cubic lithium fluoride (LiF) (Fm-3m, No. 225)
functional: r²SCAN0
volume: 7.8 Å³ per atom
experiment: volume = 8.17 Å³/atom (diffraction)

monoclinic GeTa2Te6 (C2/m, No. 12)
functional: r²SCAN+rVV10
volume: 27.5 Å³ per atom

orthorhombic BaGeO2 (Cmcm, No. 63)
functional: HSE06
volume: 20.1 Å³ per atom

TiNb4Te2S6 (Cmce)
functional: r2SCAN
formation energy: -1.21 eV per atom